Simulation summary

SbBr2F (space group I-4)
functional: PBE+D3
formation energy: -1.08 eV/atom

molybdenum iron nickel boride (Mo4FeNiB4) (space group P4/mnc)
functional: r²SCAN
net magnetic moment: 0.00 μB/atom

K3AcO3 (space group Pm-3m)
functional: HSE06, on r²SCAN's cells
HSE06 gap's slope with pressure: -17.2 meV per GPa
slope of the HSE06 band gap with the logarithm of the volume: 1.05 eV

potassium iron palladium fluoride (KFePdF6) (space group P4/nmm)
functional: r²SCAN+U
density: 3.83 g/cm³
energy above competing phases: 12 meV/atom

barium cobalt tin oxide (BaCo4SnO7) (space group I-4)
functional: PBE+U
volume: 13.3 Å³/atom

Mn3Al2Si3O12 (space group Ia-3d)
functional: r²SCAN+U
volume: 9.8 Å³/atom
lab value: volume 9.79 Å³/atom (261 K, diffraction)

radium actinium bismuth oxide (Ra2AcBiO6) (space group Fm-3m)
functional: HSE06
volume: 18.2 Å³/atom

cadmium hafnium titanium oxide (Cd2HfTiO6) (space group R3)
functional: an optimally tuned hybrid (PBE-based, with a spin-orbit correction)
theoretical excess of the least direct gap over the band gap, by the optimally tuned hybrid: 0.00 eV

sodium chloride (NaCl) (space group C2/m)
functional: r²SCAN
volume: 31.4 Å³/atom
lab value: NaCl (Fm-3m): volume 22.42 Å³/atom (295 K, diffraction)

Cs2Tl3I6Br (space group P4mm)
functional: r²SCAN+rVV10
density: 5.19 g/cm³
energy above competing phases: 38 meV/atom
cohesive energy: 2.55 eV/atom

GaI2Br (space group C2/m)
functional: optB86b-vdW
net magnetic moment: 0.00 μB/atom

rubidium platinum boride (RbPt3B2) (space group P6/mmm)
functional: r²SCAN
shear modulus: 59 GPa
Young's modulus: 160 GPa

potassium palladium selenide (K2Pd3Se4) (space group Fddd)
functional: HSE06
theoretical least direct gap: 1.62 eV

Sr2Sn (space group Pnma)
functional: GGA-PBE
formation energy: -0.63 eV/atom

Ta2GaC MAX phase
functional: GGA-PBE
formation energy: -0.52 eV/atom

GdRh3Si2 (space group P6/mmm)
functional: GGA-PBE
volume: 16.3 Å³/atom